DFT results

When a neutral Ti vacancy defect (Va_Ti) (site 2 of 4) in Si₆Ti₉V (P312, trigonal) (simulation box of 32 atoms) is calculated with DFT-HSE06, the density of electronic states g(E) within roughly 0.4 eV on either side of the Fermi level is 0.408 states/eV per atom.
We ran DFT-r2SCAN on a (100) slab of Ca₂O₄Zr (Pbam, orthorhombic) (11.4 Å thick layer) and found that its conduction band minimum below the vacuum level is 2.79 eV.
When an ultrathin sheet of AsS₂ (C2, monoclinic) (layer count 3) is calculated with r2SCAN+D3(BJ), the hole effective mass mh* harmonically averaged over directions is 0.493 m₀.
When Ge substituting for Al in Zr5Al3N (P63/mcm) (1 in 12) is calculated with DFT-PBEsol, the density of electronic states g(E) within roughly 0.4 eV on either side of the Fermi level is 0.691 states/eV per atom.
When Ge₂Mg₃ (P4/mbm, tetragonal) is calculated with DFT-HSE06 (remark: doubtful: it includes the strain energy of another functional's geometry), the E_f is -0.15 eV atom⁻¹.
When a neutral Mg vacancy defect (Vac_Mg) in Al₃Ga₂Mg₃Pd (P31m, trigonal) (simulation box of 27 atoms) is calculated with HSE12, the density of electronic states g(E) within roughly 0.4 eV on either side of the Fermi level is 0.272 states/eV per atom.
We ran r2SCAN+D3(BJ) on a Cd atom occupying a Zn lattice site (Cd_Zn) in Mg₅Zn₄ (I4/mmm, tetragonal) (on 1 of 12 sublattice sites) and found that its density of electronic states g(E) within roughly 0.4 eV on either side of the Fermi level is 0.312 states/eV per atom.
When Mn substituting for Ti (12-fold site) in Ti6Ga2P (P-62m) (1 in 18) is calculated with r2SCAN+rVV10 (remark: doubtful: it includes the strain energy of another functional's geometry), the energy of substitution is 0.94 eV.
When Ti₅V₇ (P-3m1, trigonal) is calculated with DFT-r2SCAN, the mean atomic volume is 15.0 Å³/atom.
When a S atom occupying a N lattice site (S_N) in In₃La₉N₂ (P-3m1, trigonal) (on 1 of 4 sublattice sites) is calculated with DFT-PBEsol, the energy of substitution is -0.11 eV.
When a neutral Cl vacancy defect (Vac_Cl) in BrClSr (P4/nmm, tetragonal) (pure-element reservoirs, 24-atom supercell) is calculated with DFT-HSE06 (remark: doubtful: it includes the strain energy of another functional's geometry), the defect formation enthalpy ΔHf is 4.60 eV.
We ran DFT-PBEsol on a (11-20) slab of Ag₅Cu₂ (R-3m, rhombohedral) (7.0 Å thick layer) (remark: doubtful) and found that its density of electronic states g(E) within roughly 0.2 eV on either side of the Fermi level is 0.326 states/eV per atom.
When barium disulfide (BaS₂) (C2/c, monoclinic) is calculated with DFT-PBEsol, the mean atomic volume is 28.5 Å³/atom. Experimentally, it has a volume of 29.04 Å³/atom (diffraction).
We ran HSEsol on CrMo₄Ta₃ (P4/mmm, tetragonal) and found that its density of electronic states g(E) within roughly 0.2 eV on either side of the Fermi level is 0.417 states/eV per atom.
When ordered Ge₀.₅Si₀.₅O₂ (Pc, monoclinic) is calculated with HSE06@PBE, the computed lowest direct bandgap is 6.348 eV.
We ran vdW-DF3-opt2 on Ga₂VZr₆ (P-62m, hexagonal) (remark: doubtful: it includes the strain energy of another functional's geometry) and found that its E_f is -0.27 eV atom⁻¹.
When a Pt atom occupying a Co lattice site (Pt_Co) (next to 4 Co, 4 Ru and 4 Ta) in Co₃Ru₃Ta₂ (P4mm, tetragonal) (on 1 of 12 sublattice sites) is calculated with DFT-PBEsol, the density of electronic states g(E) within roughly 0.4 eV on either side of the Fermi level is 1.059 states/eV per atom.
We ran r2SCAN+SOC on a Nb atom occupying a Zr lattice site (Nb_Zr) (site 1 of 2) in ordered Hf₀.₅Zr₀.₃₇₅Ti₀.₁₂₅ (Pmn2₁, orthorhombic) (on 1 of 12 sublattice sites) (remark: doubtful: it includes the strain energy of another functional's geometry) and found that its energy of substitution is 0.52 eV.
We ran r2SCAN+SOC on Zn substituting for Al in Hf2PtAl2 (P4/mbm) (1 in 16) (remark: doubtful: it includes the strain energy of another functional's geometry) and found that its energy of substitution is 0.71 eV.
We ran HISS on CGe₄Si₉ (Cm, monoclinic) and found that its mean atomic volume is 18.8 Å³/atom.
We ran HISS on a (11-20) slab of MgPd₄Sc₂Sn (R-3m, rhombohedral) (11.4 Å thick layer) and found that its computed band gap Eg is 0.00 eV.
We ran WC on a (010) slab of BeCl₃Rb (Cmc2₁, orthorhombic) (20.6 Å thick layer) and found that its computed band gap Eg is 5.10 eV.
When Mg3PtGa3Ge2 (P-62m) is calculated with BEEF-vdW (remark: doubtful: it includes the strain energy of another functional's geometry), the E_f is -0.30 eV atom⁻¹.
When a (010) slab of GaGe₃Ti₂ (ca. 11 Å thick, in the ordered crystal's own setting) is calculated with DFT-HSE06, the work function is 4.54 eV.